First-principles data

InGaAlP3 (space group Pmm2); PET-OMat-S (machine-learned potential); lowest zone-center optical phonon frequency (negative if imaginary) 53.67 cm^-1
OsGe (space group P213), +1.6% biaxial strain in the (111) plane; PBEsol; energy difference ΔE with respect to the unstrained lattice 9.543 meV atom⁻¹; average in-plane stress (σ_xx + σ_yy)/2 (tensile > 0) 6.422 GPa
CoPt2NiGe4 (space group Pm); SevenNet-l3i5 (machine-learned potential); E_form -0.39 eV atom⁻¹
Sc2Ru3Ni3C2 (space group P-4m2), -2% biaxial strain in the (001) plane; PBE; atomic volume 12.3 A^3/atom
ordered In0.5Ga0.5As (space group Cm); PBE; lattice parameter a 13.97 Å; lattice parameter b 4.215 Å; lattice parameter c 7.328 Å; theoretical density 5.223 g/cm3; mean nearest-neighbour distance 2.538 Å; β (conventional cell) 99.88 °
ordered W0.6Mo0.4 (space group Fmmm); PBE; density of states within about 0.2 eV of the Fermi energy 0.541 states/eV per atom
InNbC2 (space group P63mc); PET-OMat-S (machine-learned potential); atomic volume 15.7 A^3/atom
B20 manganese monosilicide, -1.2% uniaxial strain along [110]; MACE-MPA-0 (machine-learned potential); energy difference ΔE with respect to the unstrained lattice 1.554 meV atom⁻¹; uniaxial normal stress (compression negative) -3.537 GPa
Sc2InAl2N5 (space group I4/mmm); r2SCAN; effective mass of electrons 0.33 mₑ
rock-salt hafnium carbide, -2.4% biaxial strain in the (001) plane; r2SCAN; density of states within about 0.2 eV of the Fermi energy 0.130 states/eV per atom
MgHgCl2Br2 (space group Cm); PET-OMat-S+D3(BJ) (machine-learned potential); atomic volume 26.4 A^3/atom
NbMoCSi (space group R3m), -2.4% biaxial strain in the (11-20) plane; r2SCAN; density of states within about 0.2 eV of the Fermi energy 0.737 states/eV per atom; mean magnitude of the group velocity on the Fermi surface 3.838 10⁵ m/s; energy difference ΔE with respect to the unstrained lattice 12.60 meV atom⁻¹; average in-plane stress (σ_xx + σ_yy)/2 (tensile > 0) -6.517 GPa
beta-pyrochlore RbOs2O6, -1.5% uniaxial strain along [001]; PET-MAD-S 1.6 (machine-learned potential); energy difference ΔE with respect to the unstrained lattice 1.684 meV atom⁻¹; uniaxial normal stress (compression negative) -2.560 GPa
MgHg2SnO5 (space group P3m1); PBE+D3(BJ); atomic volume 13.9 A^3/atom
FePt2Ni (space group P4/mmm), at 1.5 GPa; PBE; density of states within about 0.2 eV of the Fermi energy 0.844 states/eV per atom; mean magnitude of the group velocity on the Fermi surface 3.439 10⁵ m/s; spin polarization P close to the Fermi level -55.31 %; largest on-site spin moment 3.167 Bohr magnetons; ħω_p (directional average) 5.938 eV; intraband plasma frequency ω_p (E ∥ ab) 6.074 eV
CaAl2TiO6 (space group P4/mmm); PBEsol; direction-averaged hole mass m_h (harmonic mean) 0.605 mₑ
Zn6S5Se (space group P3m1); PBE; E_form -0.80 eV atom⁻¹
CsLuScCAs (space group P42mc); PBEsol; atomic volume 30.3 A^3/atom
Ge5Se2Te3 (space group R-3m); TPSS; E_form -0.15 eV atom⁻¹
cubic SrTiO3 (space group Pm-3m), +1.5% biaxial strain in the (001) plane, other dimensions held; PBEsol (remark: without LO-TO splitting); maximum zone-center phonon frequency (no LO-TO splitting) 516 cm^-1; vs measured: unstrained SrTiO3 (cubic perovskite, Pm-3m): highest zone-centre phonon 546 cm⁻¹ (earlier experimental reports)
FeGa2Te4 (space group P-42m), +3% biaxial strain in the (001) plane, other dimensions held; r2SCAN (remark: not the ground state); density of states within about 0.2 eV of the Fermi energy 0.036 states/eV per atom; spin polarization P close to the Fermi level -46.71 %; largest on-site spin moment 3.286 Bohr magnetons
AsGa2Al5N8 (space group P-42m); PET-MAD-S 1.6 (machine-learned potential) (remark: without LO-TO splitting); maximum zone-center phonon frequency (no LO-TO splitting) 763 cm^-1
GaAlNAs (space group Pmc21); LDA; density of states within about 0.2 eV of the Fermi energy 0.020 states/eV per atom
LuTeF (space group R-3m); PBEsol (remark: doubtful: the gap is so narrow that the bands may be inverted); effective mass of electrons 0.34 mₑ